Computed values

AgI2 in P-1
functional: r2SCAN+rVV10
cell volume per atom: 35.2 Å^3/atom

LaxY1−xVO4 (x = 0.375) in I41/amd, no. 141, random solid solution
functional: DFT (r2SCAN)
cell volume per atom: 14.0 Å^3/atom

TaMoC in P4/nmm, no. 129
functional: DFT (r2SCAN)
cell volume per atom: 12.8 Å^3/atom

IrCl6F2 in P21/c, no. 14
functional: r2SCAN+rVV10
cell volume per atom: 21.6 Å^3/atom

Ba3NiNb2O9 in P-3m1
functional: r2SCAN+U
cell volume per atom: 13.6 Å^3/atom

GexPt1−xTe (x = 0.867) in R3m, no. 160, random solid solution
functional: r2SCAN+rVV10
cell volume per atom: 25.5 Å^3/atom

Ca2AuN in Cmcm, no. 63
functional: DFT (r2SCAN)
cell volume per atom: 19.7 Å^3/atom
lab value: volume 19.89 Å³/atom (diffraction)

Sr3ZnGa in Cmcm, no. 63
functional: r2SCAN+rVV10
cell volume per atom: 33.5 Å^3/atom